Within r2SCAN, LiNbIrGa (F-43m) is found to have a cell volume per atom of 14.4 A^3/atom.
Within r2SCAN, IrKGe4 (I4/mcm, #140) is found to have a cell volume per atom of 23.5 A^3/atom.
NiTbH3 (Cmcm, #63) was studied in PBE, where its cell volume per atom equals 9.5 A^3/atom.
Co2La (P6/mmm, #191) was studied in PBE, where its cell volume per atom equals 19.2 A^3/atom.
Within r2SCAN+rVV10, HgLi2GeSe4 (Pmn21, #31) is found to have a cell volume per atom of 24.4 A^3/atom.
Gd2RbAsS2 (P63/mmc, #194) was studied in PBE, where its cell volume per atom equals 27.8 A^3/atom.
Within r2SCAN+U, Li2Fe2S2O8F3 (P1, #1) is found to have a cell volume per atom of 10.8 A^3/atom.
LuBa2O3Cl (P4/nmm, #129) was studied in r2SCAN, where its cell volume per atom equals 19.9 A^3/atom.
CaCu3O4 (Pm-3n) was studied in r2SCAN, where its cell volume per atom equals 10.7 A^3/atom.
Within r2SCAN, MoV2O8 (C2, #5) is found to have a cell volume per atom of 15.8 A^3/atom. Experimentally, MoV2O8 (Cmm2) has a volume of 13.18 Å³/atom (diffraction).
Within PBE, Ni3Mo2Si (P63/mmc, #194) is found to have a cell volume per atom of 12.3 A^3/atom.
Within r2SCAN, NiMnO5S (Imma, #74) is found to have a cell volume per atom of 11.5 A^3/atom.
LiNaSiF6 (P312, #149) was studied in r2SCANh, where its cell volume per atom equals 11.1 A^3/atom.
BiAu2K (Pmmn, #59) was studied in r2SCAN, where its cell volume per atom equals 29.8 A^3/atom.
Within r2SCAN+rVV10, Zn2FeC6N6 (P-31m, #162) is found to have a cell volume per atom of 12.5 A^3/atom.
Within r2SCAN, bismuth chloride (BiCl3) (P63/m, #176) is found to have a cell volume per atom of 26.7 A^3/atom. In experiments on BiCl3 (Pna21), the volume is 27.58 Å³/atom (diffraction).
Within PBE, Sn2Ni3Sm (P-62m, #189) is found to have a cell volume per atom of 18.1 A^3/atom.
Ti2HfC2 (C2/m, #12) was studied in r2SCAN, where its cell volume per atom equals 13.1 A^3/atom.
Pd3K2S6 (C2/m, #12) was studied in r2SCAN+rVV10, where its cell volume per atom equals 21.3 A^3/atom.
Within r2SCAN+rVV10, NbKTeO6 (Imma, #74) is found to have a cell volume per atom of 14.9 A^3/atom.
Ni3Hf3Sb4 (I-43d, #220) was studied in r2SCAN+rVV10, where its cell volume per atom equals 18.3 A^3/atom.
Within r2SCAN+rVV10, Mo3LiN2S4 (Cm, #8) is found to have a cell volume per atom of 15.0 A^3/atom.
Within r2SCAN+U, NiMn2B2O6 (P21212, #18) is found to have a cell volume per atom of 10.0 A^3/atom.
cesium periodate (CsIO4) (I41/a, #88) was studied in r2SCAN+rVV10, where its cell volume per atom equals 20.8 A^3/atom. In the lab, CsIO4 (Pnma) shows a volume of 21.20 Å³/atom (diffraction).
Within r2SCAN+rVV10, HfLiPS (P4/nmm, #129) is found to have a cell volume per atom of 18.5 A^3/atom.
nickel manganite (NiMn2O4) (Imma, #74) was studied in r2SCAN+U, where its cell volume per atom equals 10.6 A^3/atom. As measured, NiMn2O4 (Fd-3m) has a volume of 10.77 Å³/atom (diffraction).
AlF3 (P4132) was studied in r2SCAN, where its cell volume per atom equals 12.3 A^3/atom. In the lab, AlF3 (R-3c) shows a volume of 10.92 Å³/atom (diffraction).
Within r2SCAN, YbCuAs2 (P4/nmm) is found to have a cell volume per atom of 18.5 A^3/atom. Experimentally, YbCuAs2 (P4/nmm) has a volume of 17.98 Å³/atom (diffraction).
Within r2SCAN0, CsB2F7 (P1, #1) is found to have a cell volume per atom of 16.8 A^3/atom.
zinc-blende GeC (F-43m) was studied in r2SCAN, where its cell volume per atom equals 11.9 A^3/atom.
thallium calcium bromide (TlCaBr3) (Cmcm, #63) was studied in PBE, where its cell volume per atom equals 34.2 A^3/atom.
Within HSEsol, Cs2RbI3 (Immm) is found to have a cell volume per atom of 53.8 A^3/atom.